{"compound": "AlSiS", "space_group": "R-3m, rhombohedral", "method": "DFT-LDA", "average volume per atom [Å³ per atom]": 20.9}
{"compound": "CdHgZn2S4", "space_group": "R3m, rhombohedral", "system": "-1.5% axial strain in the [11-20] direction", "method": "r2SCAN meta-GGA", "average volume per atom [Å³ per atom]": 22.4}
{"compound": "Fe2CoPtNi2", "space_group": "P4mm, tetragonal", "system": "biaxially strained by -2.4% in the (110) plane", "method": "DFT (PBEsol)", "average volume per atom [Å³ per atom]": 11.4}
{"compound": "Al4NSb3", "space_group": "I-42m, tetragonal", "method": "DFT (PBEsol)", "average volume per atom [Å³ per atom]": 22.7}
{"compound": "ScInN2", "space_group": "R-3m, rhombohedral", "method": "DFT (PBEsol)", "average volume per atom [Å³ per atom]": 11.9}
{"compound": "CdZn2S2Te", "space_group": "P3m1, trigonal", "method": "DFT (PBEsol)", "average volume per atom [Å³ per atom]": 23.9}
{"compound": "RuCuAl", "space_group": "P4/nmm, tetragonal", "method": "r2SCAN meta-GGA", "average volume per atom [Å³ per atom]": 12.8}
{"compound": "anatase TiO2", "space_group": "I41/amd, tetragonal", "system": "biaxially strained by +1% in the (100) plane", "method": "DFT (PBEsol)", "average volume per atom [Å³ per atom]": 11.5, "experiment": "unstrained TiO2 (I41/amd): volume 11.37 Å³/atom (298 K, diffraction)"}
{"compound": "Ta4SiC", "space_group": "P2/m", "method": "HISS", "average volume per atom [Å³ per atom]": 15.7}
{"compound": "LaTi2Al4", "space_group": "I4/mmm, tetragonal", "method": "HISS+SOC", "average volume per atom [Å³ per atom]": 19.2}
{"compound": "Mo2W2Se3S5", "space_group": "Cm, monoclinic", "method": "r2SCAN+rVV10+SOC", "average volume per atom [Å³ per atom]": 19.1}
{"compound": "KRb2Cu3As2", "space_group": "R-3m, rhombohedral", "method": "PET-MAD-S 1.6 (machine-learned potential)", "average volume per atom [Å³ per atom]": 26.8}
{"compound": "MgZnSe2", "space_group": "R-3m", "method": "SG4", "average volume per atom [Å³ per atom]": 19.2}
{"compound": "HfRu2B2", "space_group": "I4/mmm, tetragonal", "method": "DFT (PBEsol)", "average volume per atom [Å³ per atom]": 11.8}
{"compound": "AgCdScSe3", "space_group": "Cm, monoclinic", "method": "r2SCAN+D3(BJ)-ATM", "average volume per atom [Å³ per atom]": 27.7}
{"compound": "Y3AuZn2", "space_group": "P-3m1, trigonal", "method": "DFT (PBEsol)", "average volume per atom [Å³ per atom]": 22.0}